First-principles data

AlB₄N₄P (space group R3m), +2.4% [112̄0]/[11̄00] shear strain by HISS (remark: doubtful) => computed minimum direct band gap 2.816 eV
GeBiSe₃ (space group R3̄), constrained to the SiBiSe₃ lattice by rVV10 (remark: doubtful: the gap is so narrow that the bands may be crossed or inverted) => computed minimum direct band gap 0.062 eV
RbScTe₂ (space group R3̄m), [11̄00] axis strained by +1%, remaining dimensions unchanged by LDA => computed minimum direct band gap 1.164 eV
calcite calcium carbonate, under 16 GPa by MS0 => computed minimum direct band gap 6.087 eV
Be₄IrIn (space group F4̄3m) by WC => computed minimum direct band gap 0.774 eV
magnesium boron nitride (Mg₃BN₃) (space group P4/mmm) by MN12-SX => computed minimum direct band gap 1.557 eV
SrSb₂SnO₆ (space group R3), under 4 GPa by HSE06 => computed minimum direct band gap 3.844 eV
gallium monochloride (GaCl) (space group C2/m) by M08-SO => computed minimum direct band gap 2.518 eV
Hf₃SiO₈ (space group P4̄3m), constrained to the Hf₃GeO₈ lattice by HSE06 => computed minimum direct band gap 5.957 eV
Y₂Sc₂GaN₅ (space group Immm) by LDA => computed minimum direct band gap 0.690 eV
SrPbSeO6 (space group P312) by GGA-PBEsol => computed minimum direct band gap 1.678 eV
zinc-blende ZnS, under uniaxial strain of -1% in the [001] direction by HISS => computed minimum direct band gap 3.899 eV; vs measured: unstrained ZnS (β, F-43m): band gap = 3.6 eV (0 K)
orthorhombic lead(II) oxide, -1% (100) biaxial strain by HSE06 => computed minimum direct band gap 3.252 eV; vs measured: unstrained PbO (P4/nmm): smallest direct gap = 2.84 eV (300 K, optical absorption)
RbKBi₂F₈ (space group C2/m) by r²SCAN => computed minimum direct band gap 5.244 eV
LiYS₂ (space group P4/mmm) by HSE06 => computed minimum direct band gap 1.358 eV
BeAg₂SnS₄ (space group I4̄2m) by MS1 => computed minimum direct band gap 0.700 eV
ordered Cd₀.₂₅Zn₀.₇₅Te (space group R3m), [112̄0] axis strained by +4.5%, remaining dimensions unchanged by HSE06 => computed minimum direct band gap 1.692 eV
In₂AlP₂As (space group Cm), under 1 GPa by TASK => computed minimum direct band gap 2.120 eV
RbBaCO₃F (space group P6̄m2) by r²SCAN => computed minimum direct band gap 4.571 eV
indium oxyfluoride (InOF) (space group P2₁/c) by vdW-DF-cx => computed minimum direct band gap 1.092 eV
KNa₂Au₃P₂ (space group R3̄m), +4.5% [11̄00]/[0001] shear strain by DSH => computed minimum direct band gap 1.481 eV
Sc₃GaO₆ (space group P3̄m1), constrained to the Sc₃InO₆ lattice by r²SCAN => computed minimum direct band gap 2.623 eV
β-Ge3N4 (space group P63/m), at 5 GPa by HSE06 => computed minimum direct band gap 4.112 eV
CaMg₃Sb₂N₆ (space group P1) by GGA-PBEsol => computed minimum direct band gap 1.438 eV